{"formula": "orthorhombic Hf2 Sn1 Ti3", "sg": "Fmmm, No. 69", "xc": "r2SCAN", "cell volume per atom [Å^3/atom]": 19.7}
{"formula": "orthorhombic Cu1 Li1 O9 P3", "sg": "P2₁2₁2₁, No. 19", "xc": "r2SCAN", "cell volume per atom [Å^3/atom]": 11.0, "lab value": "volume = 10.97 Å³/atom (diffraction)"}
{"formula": "tetragonal Al3 Ba2 Ga4 Zn1", "sg": "P-4m2, No. 115", "xc": "r2SCAN", "cell volume per atom [Å^3/atom]": 22.5}
{"formula": "monoclinic In1 La1 Mn1 S3", "sg": "P2₁/m, No. 11", "xc": "r2SCAN+rVV10", "cell volume per atom [Å^3/atom]": 24.7}
{"formula": "trigonal Au2 Ga2 La1 Sn1", "sg": "P-3m1, No. 164", "xc": "r2SCAN", "cell volume per atom [Å^3/atom]": 21.7}
{"formula": "YPt3Ge", "sg": "P4mm", "xc": "r2SCAN", "cell volume per atom [Å^3/atom]": 18.6}
{"formula": "monoclinic Mg2 Ni2 O6 Rh1", "sg": "C2/m, No. 12", "xc": "r2SCAN+U", "cell volume per atom [Å^3/atom]": 10.0}
{"formula": "rhombohedral Ca1 Pd4 Sc2 Zn1", "sg": "R-3m, No. 166", "xc": "r2SCAN", "cell volume per atom [Å^3/atom]": 17.9}